* tetragonal RhPdNi2Si2 (P4mm): PET-OMat-S (machine-learned potential) mean atomic volume 12.6 Å3/atom
* BaCuSb (P63/mmc), +1.5% biaxial strain in the (10-10) plane: LDA calculated band gap 0.00 eV
* cubic IrSn2 (Fm-3m): v2-sregTM electronic DOS in a window of about ±0.2 eV centered on the Fermi energy 0.433 states/eV per atom, ⟨vF⟩ 7.683 10⁵ m/s
* BiGaSeO6 (P312): MS2 directional harmonic mean hole mass ⟨1/mh*⟩⁻¹ 0.529 m₀
* orthorhombic CoAl2SeO8 (Cmmm): r2SCAN net spin moment 0.08 μB per atom
* triclinic C3H7NO2 (P-1), P = 1 GPa: LDA directional harmonic mean hole mass ⟨1/mh*⟩⁻¹ 2.660 m₀
* TaNbN (P4/nmm): PBEsol enthalpy of formation -0.84 eV per atom
* PtNO2F6 (Cmmm), at 2 GPa: LDA calculated band gap 0.00 eV
* tetragonal Mg4GaSn5 (P4/mmm), +1% [110] uniaxial strain: r2SCAN mean atomic volume 23.4 Å3/atom
* Ti2Co3Ge (P63/mmc), on the lattice of Hf2Co3Ge: HSE06 calculated band gap 0.00 eV
* cubic LaIn3 (Pm-3m): PBEsol (remark: without LO-TO splitting) ω_max(Γ) 145 cm^-1
* monoclinic ScMnO3 (P21/c): r2SCAN (remark: not the ground state) net spin moment 0.80 μB per atom
* wurtzite ZnSe (P63mc), -1.5% [11-20] uniaxial strain: r2SCAN directional harmonic mean hole mass ⟨1/mh*⟩⁻¹ 0.347 m₀, strain-induced change in total energy 1.324 meV atom⁻¹, uniaxial stress σ (positive in tension) -1.249 GPa; vs expt.: unstrained ZnSe (zincblende, F-43m): hole mass = 0.6 m_e
* Sn2S3Se (P-1), -1.2% biaxial strain in the (001) plane: rev-vdW-DF2 strain-induced change in total energy 1.739 meV atom⁻¹, mean biaxial stress (tension positive) -0.903 GPa
* triclinic C5H4N2O3S2 (P-1), P = 0.5 GPa: rVV10 calculated band gap 1.99 eV
* orthorhombic CoNiAgCu (Pmm2): PBEsol bulk elastic modulus 171 GPa
* A15 Nb3Sn, +2% equibiaxial strain in (001): r2SCAN mean atomic volume 19.0 Å3/atom; vs expt.: unstrained Nb3Sn (Pm-3n): volume = 18.33 Å³/atom (diffraction)
* rhombohedral Sc4CoPd2Zn (R-3m): r²SCAN+rVV10 electronic DOS in a window of about ±0.2 eV centered on the Fermi energy 0.564 states/eV per atom
* hexagonal Zr2Ir2InAl (P-6m2): r2SCAN crystal density 11.07 g cm⁻³, mean NN distance 2.722 Å, a-axis lattice constant 4.593 Å, unit-cell parameter c 5.820 Å, mean distance d_avg of the 11 nearest atoms from the In site 2.908 Å
* trigonal HfZrTaSe6 (P3m1), +1% equibiaxial strain in (0001), other strain components zero: HSE06+D3(BJ) electronic DOS in a window of about ±0.2 eV centered on the Fermi energy 0.239 states/eV per atom
* tetragonal Sc4PSe3 (I4/mmm): PBEsol bulk elastic modulus 92 GPa
* SbP (C2/m), at 1 GPa: r2SCAN calculated band gap 0.00 eV
* cubic MnFe2Si (Fm-3m): MS-B86bl net spin moment 0.75 μB per atom; vs expt.: saturation moment per atom = 0.55 μB (polycrystal, 3 K, vibrating sample magnetometry)
* monoclinic PNbO4 (C2/c): r2SCAN median photon energy of the optical transitions 6.710 eV
* tetragonal LiHg2GaTe4 (I-42m): PBEsol mean atomic volume 31.9 Å3/atom
* ScGeBiTe4, sheet, +0.5% biaxial strain in its plane: HSEsol calculated band gap 1.21 eV
* orthorhombic Ca2Ni6Cu3Ag (Imm2), -0.75% [001] uniaxial strain: r2SCAN calculated band gap 0.00 eV
* Pt2Cu3Ga2 (R3m), +3% uniaxial strain along [0001]: r2SCAN electronic DOS in a window of about ±0.2 eV centered on the Fermi energy 0.387 states/eV per atom, strain-induced change in total energy 7.334 meV atom⁻¹, uniaxial stress σ (positive in tension) 5.545 GPa
* hexagonal MgYNi2 (P63/mmc): r2SCAN mean atomic volume 17.1 Å3/atom
* triclinic C16H10ZnN4O2 (P-1), ε = +2.4% along [100], all other strain components zero: GAM (remark: doubtful) effective mass of electrons 5.29 m₀
* orthorhombic PtPd7 (Cmmm): v2-sregTM calculated band gap 0.00 eV
* hexagonal La3CuSiS7 (P63): r2SCAN mean atomic volume 22.7 Å3/atom